Rb$_{2}$NbBr$_{6}$ in I4/mmm | HSE | computed minimum direct band gap: 1.45 eV
MoMnCo$_{2}$ in P4/mmm | r²SCAN | formation energy from the elements: 0.00 eV/atom
ZrPdAl in P-62m | r²SCAN | lightness in the CIE L*a*b* color space: 81 | a*: -2 | CIELAB b*: 4 | colour coordinate C* (CIELAB): 4
Sc$_{4}$Pd$_{5}$Au in C2/m | r²SCAN | DOS(E$_{F}$) (with SOC): 0.60 per eV per atom
La$_{2}$CoGe in P2$_{1}$/m | r²SCAN | mean La Bader volume: 26.4 Å3 | mean Co Bader volume: 22.4 Å3 | mean Ge Bader volume: 28.5 Å3
Ti$_{3}$SnO in Cmcm | r²SCAN | real part of the dielectric constant at a wavelength of 633 nm: -0.77 | dielectric loss factor ε″ at 633 nm wavelength: 20
La3RhSn3Ge2 in P-62m | r²SCAN | lightness in the CIE L*a*b* color space: 77 | a*: 0.00 | CIELAB b*: -1 | colour coordinate C* (CIELAB): 1
MnGe(SO4)3 in R3c | r2SCAN+U | single-crystal elastic constant C11: 90.6 GPa | single-crystal elastic constant C12: 28.6 GPa | single-crystal elastic constant C13: 80.1 GPa | single-crystal elastic constant C33: 166 GPa | single-crystal elastic constant C44: 55.2 GPa | single-crystal elastic constant C14: -17.5 GPa
Y$_{2}$MgSnC in P4/mmm | r²SCAN | average interband contribution to Im(ε) in the 800–2500 nm range: 16
VMnB2 in Amm2 | r²SCAN | μ_0M_s: 0.70 T | degree of spin polarisation at the Fermi energy: 25 %
Li2AuGa in F-43m | r²SCAN | volume per atom: 14.7 Å³ per atom; vs experimental value: volume 14.81 Å³/atom (diffraction)
KLuBeS$_{3}$ in Cmcm | r²SCAN | V$_{zz}$(K): -0.84 ×10²¹ V/m² | EFG asymmetry parameter η at the K site: 0.22 | abs(C$_{Q}$) for K: 1.23 MHz | highest ν$_{NQR}$(K): 0.618 MHz | V$_{zz}$(Lu): 11.8 ×10²¹ V/m² | EFG asymmetry parameter η at the Lu site: 0.09
Sn3Bi in Fm-3m | r2SCAN+rVV10 | volume per atom: 27.7 Å³ per atom
TiTa$_{4}$S$_{10}$ in R3m | r2SCAN+rVV10 | plasma frequency: 2.05 eV | rms Fermi velocity ⟨v_F²⟩^(1/2): 2.41 ×10⁵ m/s | ρ$_{0}$ × λ: 32.7 ×10⁻¹⁶ Ω m² | smallest intraband plasma frequency: 0.17 eV | max. plasma freq.: 2.51 eV | ρ$_{0λ}$ along the best axis: 21.8 ×10⁻¹⁶ Ω m²
C$_{15}$H$_{23}$NO$_{5}$ in P1 | r2SCAN+rVV10 | V$_{zz}$(N): -6.46 ×10²¹ V/m² | EFG asymmetry parameter η at the N site: 0.22 | abs(C$_{Q}$) for N: 3.19 MHz | highest ν$_{NQR}$(N): 2.57 MHz
CaTiGe$_{2}$O$_{7}$ in C2 | r²SCAN | energy separation ΔE to the next valence band: 0.25 eV